Simulation summary

At the r2SCAN level, 2H delafossite silver cobalt oxide shows a mean atomic volume of 10.9 Å³/atom.

According to PET-OMat-S+D3(BJ) (machine-learned potential), BiSbSeTe2 in C2/m has a mean atomic volume of 30.7 Å³/atom.

At the LDA level, TiSnO4 in Cmmm shows a mean atomic volume of 10.9 Å³/atom.

According to PBEsol, bcc Fe in Im-3m has a mean atomic volume of 10.8 Å³/atom. Experimentally, Fe (Im-3m) has a volume of 11.77 Å³/atom (300 K, diffraction).

At the PBE level, orthorhombic ScGaAlN3 in Imm2, No. 44 shows a mean atomic volume of 10.0 Å³/atom.

According to LDA, Sc2ZnO4 spinel has a mean atomic volume of 11.4 Å³/atom.

At the PET-MAD-S 1.6 (machine-learned potential) level, monoclinic Zr6CN5 in C2/m, No. 12 shows a mean atomic volume of 12.3 Å³/atom.

According to MACE-MPA-0+D3(BJ) (machine-learned potential), monoclinic GeSiN2O in P21, No. 4 has a mean atomic volume of 12.9 Å³/atom.

At the SevenNet-0 (machine-learned potential) level, rhombohedral ordered AlP0.75As0.25 in R3m, No. 160 shows a mean atomic volume of 21.4 Å³/atom.

According to rigid-ion Morse (force field), β-quartz germania has a mean atomic volume of 17.1 Å³/atom. Experimentally, GeO2 (P42/mnm) has a volume of 9.20 Å³/atom (diffraction).

At the r2SCAN level, TiVC2 in P4/mmm shows a mean atomic volume of 9.5 Å³/atom.

According to PET-OMAD-S (machine-learned potential), WPb2 in P6222 has a mean atomic volume of 21.7 Å³/atom.